Simulation summary

GGA-PBEsol run on CoNiAu2Sn4 (C2/m), -1.5% biaxial strain in the (001) plane finished: volume = 18.8 Å³/atom
GGA-PBEsol run on MgCdZn6O8 (Cm), +0.5% biaxial strain in the (001) plane finished: mean electron effective mass = 0.15 m_e
GGA-PBE run on tetragonal GeO2, +0.75% uniaxial strain along [110] finished: volume = 9.8 Å³/atom; vs measured: unstrained GeO2 (P42/mnm): volume 9.23 Å³/atom (diffraction)
GGA-PBEsol run on high tridymite (SiO2), +1.2% uniaxial strain along [11-20] finished: energy relative to the unstrained cell = 1.088 meV/atom, uniaxial stress, positive in tension = 1.730 GPa
r²SCAN run on MgGeN2 (P3m1), +3% uniaxial strain along [0001] finished: energy relative to the unstrained cell = 8.615 meV/atom, uniaxial stress, positive in tension = 7.771 GPa
GGA-PBE run on NiO (R-3m), +5.4% shear strain between [11-20] and [1-100] finished: highest zone-centre vibration of the computed cell = 431.3 cm⁻¹, largest spin moment on one atom = 1.347 μB, energy relative to the unstrained cell = 6.376 meV/atom, shear stress = 4.119 GPa; vs measured: unstrained NiO (NaCl type, rhombohedrally distorted, R-3m): ordered moment 1.8 μB (for Ni)
rSCAN run on Au2In3Bi (R3m) finished: density of states within about 0.2 eV of the Fermi level = 0.368 states/eV per atom
PET-OMat-S (machine-learned potential) run on CuAlAsI, sheet, +4.8% biaxial strain in its plane finished: energy relative to the unstrained cell = 26.35 meV/atom, mean in-plane stress, positive in tension = 2.262 N/m
GGA-PBEsol run on Hf5C2N3 (R-3m) finished: density of states within about 0.2 eV of the Fermi level = 0.223 states/eV per atom
revPBE run on VAl2 (P6/mmm) finished: volume = 15.1 Å³/atom
GGA-PBEsol run on Mg4SnSiO8 (P3m1), +1.5% uniaxial strain along [0001] finished: mean electron effective mass = 0.41 m_e
PET-OMAD-S (machine-learned potential) run on ZrTiN2 (P-6m2), +1.5% biaxial strain in the (0001) plane, other dimensions held finished: lowest optical phonon at the zone centre (negative if imaginary) = 188.4 cm⁻¹
GGA-PBEsol run on In4As3Sb (Amm2), -4.5% biaxial strain in the (001) plane finished: longest distance from As to its first shell of neighbours = 2.649 Å, strain normal to the (001) plane = 4.855 %
PET-OMat-S (machine-learned potential) run on RuCo5Ni (Cm), -2.4% uniaxial strain along [010] finished: energy relative to the unstrained cell = 5.575 meV/atom, uniaxial stress, positive in tension = -6.899 GPa
rigid-ion Morse (force field) run on monoclinic ZrO2 (P21/c), +1.5% biaxial strain in the (001) plane finished: energy relative to the unstrained cell = 8.764 meV/atom, mean in-plane stress, positive in tension = 7.848 GPa
PET-OMat-S (machine-learned potential) run on Ba3PBi (P-6m2) finished: volume = 50.3 Å³/atom
r²SCAN run on lonsdaleite (C) (P63/mmc) finished: calculated smallest direct gap = 5.187 eV; vs measured: C (diamond): smallest direct gap 7.3 eV (E0' transition)
SCAN run on Ba2NbSnO6 (P4/mmm), -2.25% biaxial strain in the (001) plane finished: density of states within about 0.2 eV of the Fermi level = 0.304 states/eV per atom
GGA-PBEsol run on HfVN2 (P-6m2) finished: formation energy = -1.45 eV/atom
LDA run on L10 NiFe (P4/mmm), -0.5% uniaxial strain along [100] finished: net magnetic moment = 1.62 μB/atom; vs measured: unstrained Fe0.5Ni0.5 (alloy, Fm-3m): saturation moment per atom 1.65 μB (magnetisation)
WC run on rutile SnO2 (P42/mnm), +2% biaxial strain in the (001) plane finished: hole mass (harmonic mean over directions) = 1.479 m_e
GGA-PBE run on SrPbTi2O6 (I4mm), +0.75% uniaxial strain along [100] finished: lattice constant c = 8.510 Å, density = 6.229 g/cm³, mean distance to the nearest neighbour = 2.019 Å, shortest distance from O to its first shell of neighbours = 1.784 Å, longest distance from O to its first shell of neighbours = 1.980 Å, mean transverse strain = -0.976 %
GGA-PBE run on SrAg4BaO4 (C2) finished: hole mass (harmonic mean over directions) = 0.759 m_e
PET-OMAD-S (machine-learned potential) run on CsTlP2S6 (Imm2), -1.2% biaxial strain in the (100) plane finished: volume = 26.3 Å³/atom
PBE0@PBE run on SbTaBr8 (P2/m) finished: calculated smallest direct gap = 1.886 eV
rSCAN run on Al4P3As (I-42m), -0.5% biaxial strain in the (001) plane finished: volume = 20.9 Å³/atom
MACE-MPA-0 (machine-learned potential) run on CuRh2O4 (Fd-3m), at 6 GPa finished: volume = 11.0 Å³/atom; vs measured: CuRh2O4 (I41/amd) at ambient pressure: volume 10.76 Å³/atom (295 K, diffraction)
LDA run on Ir3CuAl12 (Pmm2) (remark: doubtful: it includes the strain energy of another functional's geometry) finished: formation energy = -0.48 eV/atom
r²SCAN run on AuIn (P4/mmm) finished: formation energy = -0.15 eV/atom; vs measured: AuIn (phase not stated): formation enthalpy -10.8 kcal/mol (298.15 K)
LDA run on KSe3Cl (R3m) finished: mean electron effective mass = 1.17 m_e
GGA-PBE run on InAlN2 (P3m1) finished: mean electron effective mass = 0.13 m_e
MS2 run on LaYO3 (P3m1) finished: formation energy = -3.65 eV/atom